Simulation summary

Q: What does rev-vdW-DF2 give for Na2RuBr6 [R-3] (remark: without LO-TO splitting)?
A: The highest phonon wavenumber at q = 0 (without LO–TO splitting) is 232 cm^-1.

Q: What does GW (G0W0@PBE) give for CsKTi2O12I2 [C2, No. 5] (under biaxial strain of +1.6% in the (001) plane)?
A: The computed band gap E_g is 4.30 eV.

Task: estimate the LDA result for Ga2TeSe [P63mc].
Answer: heat of formation -0.40 eV atom⁻¹

Q: What does PBEsol give for YNiAl3 [Pnma] (-0.75% uniaxial strain along [010])?
A: The V/N is 17.1 Å³/atom.

Task: estimate the PBEsol result for TaIrCuAl5 [P3m1, No. 156].
Answer: computed band gap E_g 0.00 eV

Task: estimate the HSE06 result for Sn2TiO4 [P4_2/mbc, No. 135] (under biaxial strain of +4.5% in the (001) plane).
Answer: computed smallest direct gap 2.250 eV
In the lab, unstrained Sn2TiO4 (P42/mbc) shows a band gap of 1.5 eV (powder, surface photovoltage spectroscopy).

Q: What does LDA give for elemental selenium (Se) [P2_1, No. 4] (remark: doubtful)?
A: The computed band gap E_g is 0.49 eV.
As measured, Se (grey (trigonal), P3121) has a band gap of 1.8 eV.

Task: estimate the PBEsol result for YAu4Ag2 [I4/mmm, No. 139] (under biaxial strain of +2% in the (001) plane).
Answer: V/N 19.2 Å³/atom

Task: estimate the LDA result for Rh4Co5Ni [P-6m2] (remark: doubtful: it includes the strain energy of another functional's geometry).
Answer: heat of formation 0.10 eV atom⁻¹

Q: What does SevenNet-l3i5 (machine-learned potential) give for MnPt2PdCo2 [P4mm, No. 99]?
A: The heat of formation is -0.08 eV atom⁻¹.

Q: What does WC give for TiCo5Al4 [P4/mmm]?
A: The magnetic moment per atom is 0.00 Bohr magnetons per atom.

Q: What does r²SCAN give for MgMnO3 [Cmcm, No. 63] (remark: not the ground state)?
A: The largest on-site spin moment is 2.268 Bohr magnetons.
Experimentally, MgMnO3 (R-3) has an ordered moment of 2.527 μB (for Mn, 3 K, powder neutron diffraction).

Task: estimate the r²SCAN result for Ta2VO6 [P42/mnm] (+2% biaxial strain in the (100) plane) (remark: not the ground state).
Answer: V/N 11.7 Å³/atom
When unstrained Ta2VO6 (P42/mnm) is measured, the volume is 11.05 Å³/atom (diffraction).

Q: What does r²SCAN give for NaF5 [I4_1/amd, No. 141] (P = 5 GPa)?
A: The unit-cell parameter a is 5.411 angstrom, the cell parameter along the c axis is 9.435 angstrom, the density is 2.836 g/cm3, the average distance from each atom to its closest neighbor is 1.766 angstrom, the minimum first-shell coordination distance d_min of Na is 2.244 angstrom and the longest Na bond length in the first coordination shell is 2.244 angstrom.

Q: What does r²SCAN give for Cd2ScBiO6 [R3, No. 146]?
A: The hole effective mass (harmonic mean over directions) is 2.678 m_0.

Q: What does LDA give for Ga5As2Bi3 [I-4m2, No. 119] (remark: doubtful: it includes the strain energy of another functional's geometry)?
A: The heat of formation is -0.05 eV atom⁻¹.

Q: What does r²SCAN give for Ti2Fe3Al [P4/mmm, No. 123] (uniaxial [001] strain of +3%, laterally clamped)?
A: The average DOS within approximately ±0.2 eV of the Fermi level is 0.862 states/eV per atom, the strain energy per atom is 11.41 meV atom⁻¹ and the axial stress under uniaxial loading (tensile positive) is 10.29 GPa.

Q: What does PBEsol give for Ni4In3Sn2Sb [P3m1, No. 156]?
A: The heat of formation is -0.20 eV atom⁻¹.

Task: estimate the LDA result for Mo3VS8 [P-6m2, No. 187].
Answer: average DOS within approximately ±0.4 eV of the Fermi level 0.231 states/eV per atom and largest on-site spin moment 0.009 Bohr magnetons

Task: estimate the PET-OMat-S (machine-learned potential) result for CoTaMo4 [Cmmm, No. 65].
Answer: lowest zone-center optical phonon frequency (negative if imaginary) 137.4 cm^-1

Q: What does AM05 give for Ge3SeTe2 [P-3m1]?
A: The computed band gap E_g is 0.27 eV.

Task: estimate the PET-OMat-S (machine-learned potential) result for Ni3PdPt4Pb4 [I4mm, No. 107] (under biaxial strain of -3% in the (100) plane).
Answer: strain energy per atom 10.04 meV atom⁻¹ and average in-plane stress (σ_xx + σ_yy)/2 (tensile > 0) -3.402 GPa

Q: What does GAM give for MnIrCoAl [P4_222, No. 93] (remark: doubtful: it includes the strain energy of another functional's geometry)?
A: The heat of formation is -0.42 eV atom⁻¹.

Task: estimate the r²SCAN result for Ti2FeN [R-3m, No. 166].
Answer: c33 289.2 GPa, c44 16.65 GPa and largest on-site spin moment 2.311 Bohr magnetons

Q: What does PBEsol+DMFT give for FePt2Ni8 [C2/m, No. 12]?
A: The computed band gap E_g is 0.00 eV.

Task: estimate the r²SCAN result for BaCu2P2 [P4/nmm, No. 129] (under biaxial strain of +3% in the (001) plane).
Answer: V/N 18.9 Å³/atom

Q: What does HSE06+D3 give for C2H6Cd [P2_1/c, No. 14] ([010]–[100] shear strain: +6.75%) (remark: doubtful)?
A: The hole effective mass (harmonic mean over directions) is 1.254 m_0.

Task: estimate the LDA result for Pd2CuAl [P4/mmm] (on the lattice of Pd2CuIn).
Answer: average DOS within approximately ±0.2 eV of the Fermi level 0.203 states/eV per atom and Fermi velocity averaged over the Fermi surface 5.717 10⁵ m/s

Task: estimate the PBEsol result for Mg2SnZnSe4 [C2/m, No. 12].
Answer: heat of formation -0.79 eV atom⁻¹

Q: What does r²SCAN+rVV10 give for BaYFe4P4 [P4/mmm] (at 3 GPa)?
A: The average DOS within approximately ±0.2 eV of the Fermi level is 0.550 states/eV per atom.

Q: What does PET-MAD-S 1.6 (machine-learned potential) give for lithium aluminum disulfide (LiAlS2) [R3m, No. 160]?
A: The heat of formation is -1.40 eV atom⁻¹.

Task: estimate the r²SCAN result for MgCrCo2B4 [Pmmm] (remark: doubtful: it includes the strain energy of another functional's geometry).
Answer: heat of formation -0.22 eV atom⁻¹